First-principles data

1. Al₂Ga₄PAs₅ (space group P3m1, #156): DFT-PBE calculated widest gap in the density of states around EF 0.800 eV, calculated E_LUMO − E_HOMO 0.800 eV
2. SnSi₃O₈ (space group C2, #5), substitutional In impurity at the Si site (site 1 of 2), 1 in 6: PBE+D3(BJ) calculated widest gap in the density of states around EF 3.217 eV, calculated E_LUMO − E_HOMO 0.000 eV
3. Hg₅CdTe₆ (space group P31m, #157), neutral antisite Cd on the Te sublattice (site 2 of 3), 36-atom cell: hybrid DFT (HSE06) (remark: doubtful: the step to a band edge, which was taken from another method's bands, may not hold here) calculated widest gap in the density of states around EF 0.670 eV, calculated E_LUMO − E_HOMO 0.000 eV
4. stannite-type HgCu₂GeS₄, under +1.5% of biaxial strain in the (001) plane: HSE06+D3(BJ)-ATM (remark: doubtful) calculated widest gap in the density of states around EF 0.858 eV, calculated E_LUMO − E_HOMO 0.858 eV; vs experiment: unstrained HgCu2GeS4 (high-temperature orthorhombic, Pmn21): band gap = 1.6 eV
5. ZnMgO₂ (space group P4̄m2, #115), substitutional Cu impurity at the Mg site, under +2% of biaxial strain in the (001) plane, 1 in 8: DFT-PBE calculated widest gap in the density of states around EF 0.643 eV, calculated E_LUMO − E_HOMO 0.262 eV; vs experiment: Mg0.5Zn0.5O (alloy): band gap = 4.5 eV (film, metastable solid solution)
6. cubic SnBaO₃, substitutional Fe impurity at the Sn site, 25% Fe: WC calculated widest gap in the density of states around EF 0.413 eV, calculated E_LUMO − E_HOMO 0.000 eV; vs experiment: undoped SnBaO3 (perovskite, Pm-3m): band gap = 3.1 eV
7. NbScO₄ (space group P2₁, #4), neutral native O interstitial, 24-atom cell: hybrid DFT (HSE06) calculated widest gap in the density of states around EF 4.263 eV, calculated E_LUMO − E_HOMO 4.263 eV; vs experiment: undoped NbScO4 (monoclinic wolframite-type, P2/c): band gap = 4.8 eV (powder, UV-vis diffuse reflectance)
8. rock-salt PbTe (space group Fm3̄m, #225), substitutional Bi impurity at the Te site, 1 in 16: DFT-PBEsol calculated widest gap in the density of states around EF 0.349 eV, calculated E_LUMO − E_HOMO 0.000 eV; vs experiment: undoped PbTe (Fm-3m): band gap = 0.31 eV (direct)
9. C54 Al₂Ru: HSE06@PBE calculated widest gap in the density of states around EF 0.548 eV, calculated E_LUMO − E_HOMO 0.548 eV; vs experiment: band gap = 0.3 eV (polycrystal, 95% dense, Arrhenius fit of resistivity above 500 K)
10. Ge₂SiN₄ (space group Cc, #9), neutral native Ge interstitial, 28-atom cell: HSE06@PBE calculated widest gap in the density of states around EF 1.766 eV, calculated E_LUMO − E_HOMO 1.766 eV
11. B1 NaBr, substitutional Cl impurity at the Br site, 1 in 16: HSE06@PBE calculated widest gap in the density of states around EF 5.181 eV, calculated E_LUMO − E_HOMO 5.181 eV; vs experiment: undoped NaBr (NaCl structure, Fm-3m): band gap = 7.5 eV (approximate value)
12. Hf₂ThO₆ (space group P3̄1m, #162), neutral native Hf interstitial, 27-atom cell: hybrid DFT (HSE06) calculated widest gap in the density of states around EF 4.208 eV, calculated E_LUMO − E_HOMO 0.906 eV, net spin magnetization integrated over the cell 2 Bohr magnetons, largest local spin magnetic moment μ_spin 0.738 Bohr magnetons
13. Sc₂LuF₉ (space group Cmmm, #65), neutral native Lu interstitial, 24-atom cell: DFT-PBEsol (remark: doubtful) calculated widest gap in the density of states around EF 4.422 eV, calculated E_LUMO − E_HOMO 0.429 eV
14. CuAu-I ordered GaInAs₂ (space group P4̄m2, #115), neutral antisite In on the Ga sublattice, 32-atom cell: B3LYP calculated widest gap in the density of states around EF 1.379 eV, calculated E_LUMO − E_HOMO 1.379 eV; vs experiment: Ga0.5In0.5As (alloy, F-43m): band gap = 0.72 eV (polycrystal, 300 K, direct, n = 5e16 to 2.5e18 cm-3, photoconductivity)
15. ZnS (space group R3m, #160), substitutional Ag impurity at the Zn site (site 3 of 4), 1 in 16: DFT-PBEsol (remark: doubtful: the moment doesn't fit the electron count, so bands are partly filled on this k-mesh) calculated widest gap in the density of states around EF 1.742 eV, calculated E_LUMO − E_HOMO 0.000 eV; vs experiment: undoped ZnS (phase not stated): band gap = 3.6 eV (bulk)
16. Ga2SeS (space group P-6m2), Cl substituting for S, 1 in 8: DFT (LDA) (remark: doubtful: the moment doesn't fit the electron count, so bands are partly filled on this k-mesh) calculated widest gap in the density of states around EF 0.240 eV, calculated E_LUMO − E_HOMO 0.000 eV
17. InGaS2 (space group R3m), neutral O interstitial, 28-atom cell: HSE06@PBE calculated widest gap in the density of states around EF 1.960 eV, calculated E_LUMO − E_HOMO 1.960 eV
18. VTaO₅ (space group Pnma, #62): r²SCAN+rVV10 calculated widest gap in the density of states around EF 2.502 eV, calculated E_LUMO − E_HOMO 2.502 eV
19. Al₂Ga₂PAs₃ (space group P1, #1), neutral antisite Ga on the As sublattice (site 2 of 3), 32-atom cell: DFT-PBE (remark: doubtful: the moment doesn't fit the electron count, so bands are partly filled on this k-mesh) calculated widest gap in the density of states around EF 0.540 eV, calculated E_LUMO − E_HOMO 0.000 eV
20. PbSbS2Br (space group C2/m), As substituting for S (4-fold site), 1 in 12: DFT (r2SCAN) calculated widest gap in the density of states around EF 0.966 eV, calculated E_LUMO − E_HOMO 0.000 eV
21. double perovskite MoZnBa₂O₆: hybrid DFT (HSE06) calculated widest gap in the density of states around EF 3.571 eV, calculated E_LUMO − E_HOMO 3.571 eV
22. SnGeSi₄N₈ (space group Pm, #6), neutral antisite Ge on the Si sublattice (site 3 of 4), 28-atom cell: HSE06@PBE calculated widest gap in the density of states around EF 4.149 eV, calculated E_LUMO − E_HOMO 4.149 eV
23. Al₄N₃P (space group Pm, #6), under +1.5% of biaxial strain in the (001) plane (on the ordered crystal's own axes): HSE03 calculated widest gap in the density of states around EF 1.219 eV, calculated E_LUMO − E_HOMO 1.219 eV
24. Zn₃TeO₆ (space group R3, #146): hybrid DFT (HSE06) calculated widest gap in the density of states around EF 3.250 eV, calculated E_LUMO − E_HOMO 3.250 eV